Simulation summary

1. MnHgSSe(11-20) slab (space group P3m1), thickness t = 4.1 Å: DFT (PBEsol) electron affinity (EA) 4.42 eV
2. ScBiO2Se (space group Cmcm): r2SCAN meta-GGA calculated energy band gap 1.37 eV
3. Mg3Zn2O5(110) slab (space group I4/mmm), thickness t = 6.4 Å: DFT (PBE) surface energy γ 0.75 J/m²
4. silicon(IV) oxide(10-10) slab (space group R32), thickness t = 9.3 Å: non-SCC DFTB (tight binding) surface energy γ 1.01 J/m² [measured: SiO2 (quartz, P3121): surface energy 1.03 J/m² (single crystal, (10-10) face, fracture surface energy, may include dissipation, double cantilever beam cleavage)]
5. fct iron platinum(110) slab, thickness t = 3.8 Å: SevenNet-0 (machine-learned potential) surface energy γ 1.50 J/m²
6. Sr3Zn4Sb4 (space group C2/m), neutral V_Sr (17-fold site), 33-atom supercell, referenced to the pure elements: DFT (PBE) (remark: doubtful: it includes the strain energy of another functional's geometry) formation enthalpy 1.30 eV
7. indium(II) sulfide, isolated sheet: r2SCAN meta-GGA electron affinity (EA) 4.21 eV
8. Ga4Se3S (space group Cm): PBEsol+D3+SOC calculated energy band gap 1.03 eV
9. 3C-carborundum: Tersoff (force field) cell volume per atom 10.1 Å3/atom [measured: volume 10.35 Å³/atom (diffraction)]
10. CsI3 (space group Pnma), (001) surface, 10.5 Å film: HSE06 hybrid DFT ionization energy 6.77 eV
11. TiIrO4, (100) thin film, approximately 10 Å in thickness, {110}-oriented with respect to the parent tetragonal axes: r2SCAN meta-GGA work function Φ 5.99 eV
12. MoSiC2 (space group P63mc), neutral C_Si, 32-atom supercell, referenced to the pure elements: DFT (PBE) formation enthalpy 3.44 eV
13. Mo2SiGe, (100) thin film, ≈10-Å-thick layer: DFT (PBE) density of states N(E) averaged over approximately EF ± 0.2 eV 0.784 states/eV per atom
14. NbMoS2Se2 (space group P3m1), neutral V_Se (next to 3 Mo), 24 atoms/cell: optB88-vdW (remark: doubtful) density of states N(E) averaged over approximately EF ± 0.4 eV 0.512 states/eV per atom
15. ZrTiO4 (space group I-4m2): DFT-LDA cell volume per atom 12.5 Å3/atom
16. InGa2As2Sb (space group P3m1): DFT (PBEsol) C44 28.36 GPa
17. dibismuth tritelluride (space group R-3m), isolated sheet, 2L: PBE+D3(BJ) electron affinity (EA) 4.45 eV [measured: Bi2Te3 (R-3m): electron affinity 5.2 eV]
18. GeSi6C6Sn (space group Cm), neutral C_Si (site 2 of 6), 42-atom supercell, referenced to the pure elements: DFT (PBE) formation enthalpy 2.35 eV
19. indium monobismuthide (space group P4/nmm): DFT (PBE) cell volume per atom 31.3 Å3/atom [measured: volume 29.88 Å³/atom (diffraction)]
20. carbon (space group R-3m), isolated sheet, 2L: rVV10 cleaving energy 0.43 J/m²
21. ZrTiS4 (space group P-3m1): PBE+D3(BJ) a 3.510 angstrom, cell parameter along the c axis 11.22 angstrom
22. Li2PtSb(110) slab (space group F-43m), thickness t = 18.0 Å: r2SCAN meta-GGA surface energy γ 0.70 J/m²
23. TiWTe3S, sheet: revPBE (remark: doubtful: it includes the strain energy of another functional's geometry) mixing enthalpy ΔH_mix with respect to W2Te3S and Ti2Te3S in the same 2D structure 16.29 meV per atom
24. NbWMoS6 (space group Cm): rev-vdW-DF2 density of states N(E) averaged over approximately EF ± 0.2 eV 0.333 states/eV per atom